Bi2O2Te [I4/mmm, tetragonal] by SG4 -> density of states within about 0.2 eV of the Fermi level 0.055 states/eV per atom
Ba2AuP [R-3m] by MACE-MPA-0 (machine-learned potential) -> bulk modulus 24 GPa
ordered Mg0.5Zn0.5S0.75Te0.25 [Amm2, orthorhombic] by MS-PBEl -> volume 24 Å³/atom
LuFCl2 [C2/c] by GGA-PBEsol -> mean distance from the Lu site to its 2 nearest neighbours 2.119 Å
Nb2Ru [P-3m1], at 6 GPa by HSE06 hybrid DFT -> density of states within about 0.2 eV of the Fermi level 0.315 states/eV per atom
rubidium cadmium chloride (RbCdCl3) [P6_3/mmc, hexagonal], under biaxial strain of +0.75% in the (10-10) plane by r2SCAN+D3(BJ)-ATM+SOC -> volume 29 Å³/atom; vs observed: unstrained RbCdCl3 (Pnma): volume 26.90 Å³/atom (diffraction)
Zr2TiPd3Zn6 intermetallic [Imm2, orthorhombic] by GGA-PBEsol -> longitudinal speed of sound in a polycrystal 4.679 km/s, transverse speed of sound in a polycrystal 2.023 km/s, elastic Debye temperature 274.4 K
Nb3Cu2 [I4/mmm] by r2SCAN meta-GGA -> density of states within about 0.4 eV of the Fermi level 0.568 states/eV per atom
platinum lead bismuth oxide (PtPbBiO6) [P312, trigonal], under biaxial strain of +1.2% in the (0001) plane by r2SCAN meta-GGA -> strain normal to the (0001) plane -1.776 %
titanium platinum silicide (TiPtSi) [P-62m, hexagonal] by PET-OMat-S (machine-learned potential) -> shear modulus (Hill average) 77.89 GPa, Young's modulus (Hill average) 204.7 GPa, elastic constant C11 293.3 GPa, elastic constant C12 135.5 GPa, elastic constant C13 141.1 GPa, elastic constant C33 236.8 GPa
RbZn4P2As [P4/mmm, tetragonal] by r2SCAN meta-GGA -> mean electron mass 0.22 m_e
cubic ReO3 by HSE06 hybrid DFT -> density of states within about 0.2 eV of the Fermi level 0.173 states/eV per atom, mean Fermi velocity 10.86 10⁵ m/s
PtSeSO8 [Cm], +1.6% biaxial strain in the (010) plane by r2SCAN+D3(BJ) -> calculated band gap 2.3 eV
calcium scandium tin oxide (CaSc2SnO6) [R3, rhombohedral], at the lattice parameters of CaY2SnO6 by r2SCAN+D3(BJ) -> lowest optical phonon at the zone centre (negative if imaginary) 137.7 cm⁻¹, mean electronic relative permittivity 4.112, long-wavelength refractive index (mean over directions) 2.028, birefringence (extraordinary less ordinary index) -0.085
Sc6RhP2 [P-62m] by GGA-PBEsol -> elastic constant C33 131.2 GPa, elastic constant C44 65.47 GPa, Poisson's ratio (Hill average) 0.302, longitudinal speed of sound in a polycrystal 5.988 km/s, transverse speed of sound in a polycrystal 3.188 km/s, elastic Debye temperature 400.4 K
Ca4TiSiO8 [Cmmm, orthorhombic] by MS2 (remark: doubtful: it includes the strain energy of another functional's geometry) -> energy of formation -3.2 eV/atom
gold cadmium aluminum selenide (AuCd2AlSe4) [I-42m, tetragonal] by N12 -> energy of formation -0.4 eV/atom
tetragonal SnO, uniaxial strain ∥ [110]: -3%, transverse dimensions constant by r2SCAN+D3(BJ) (remark: without LO-TO splitting) -> top optical phonon 534 cm-1
CaMgAu2Sn intermetallic [I-4m2, tetragonal] by OFR2 -> density of states within about 0.2 eV of the Fermi level 0.533 states/eV per atom
HfVSi2O7 [C2, monoclinic], under 3 GPa pressure by SCAN -> net moment 0.3 μB/atom
Pb2CdO2ICl [Cm] by r2SCAN+rVV10 -> density 7.241 g/cm³, mean distance to the nearest neighbour 2.411 Å, lattice constant a 12.41 Å, lattice constant b 3.921 Å, lattice constant c 8.167 Å, β of the conventional cell 123.7 °
InTaO4 [Cmmm], +4.5% biaxial strain in the (001) plane, other dimensions held by GGA-PBEsol -> energy relative to the unstrained cell 52.43 meV/atom, mean in-plane stress, positive in tension 14.05 GPa
ordered Ge0.5Si0.5C [R3m, rhombohedral], under 10 GPa pressure by GFN1-xTB (tight binding) -> calculated band gap 0.7 eV
lithium tantalum oxide (Li3TaO4) [C2/m, monoclinic], under biaxial strain of +2% in the (001) plane by GGA-PBEsol -> energy relative to the unstrained cell 4.714 meV/atom, mean in-plane stress, positive in tension 3.894 GPa
SrYB2O6 [R-3, rhombohedral] by WC -> lowest optical phonon at the zone centre (negative if imaginary) 94.94 cm⁻¹
ordered LiMg0.5Cd0.5As [P-4m2, tetragonal] by r2SCAN meta-GGA -> density 4.154 g/cm³, mean distance to the nearest neighbour 2.681 Å, lattice constant a 4.399 Å, lattice constant c 6.205 Å, mean distance from the As site to its 8 nearest neighbours 2.692 Å
CsRbNa2TiTe4 [P2, monoclinic] by HSE06 hybrid DFT (remark: doubtful: it includes the strain energy of another functional's geometry) -> energy of mixing from Cs2Na2TiTe4 and Rb2Na2TiTe4 in the C222 structure -1.578 meV/atom
HfMoGa intermetallic [I4mm, tetragonal] by DFT-LDA -> energy of formation -0.3 eV/atom
1T-PtS2 [P-3m1], at 1.5 GPa by rev-vdW-DF2 -> volume 17 Å³/atom; vs observed: PtS2 (P-3m1) at ambient pressure: volume 18.26 Å³/atom (diffraction)
InGaSSe2 [Cc], -0.5% biaxial strain in the (010) plane by GGA-PBEsol (remark: doubtful) -> mean electronic relative permittivity 7.701, long-wavelength refractive index (mean over directions) 2.775
MgCu2SiSe4 [Pmn2_1, orthorhombic], ε_[010] = +1.2%, uniaxial by GGA-PBEsol (remark: doubtful) -> mean electronic relative permittivity 8.413, long-wavelength refractive index (mean over directions) 2.901
magnesium cadmium zinc telluride (Mg2CdZn3Te6) [P3m1, trigonal], under biaxial strain of +2.4% in the (0001) plane by r2SCAN+D4 -> energy relative to the unstrained cell 8.923 meV/atom, mean in-plane stress, positive in tension 1.868 GPa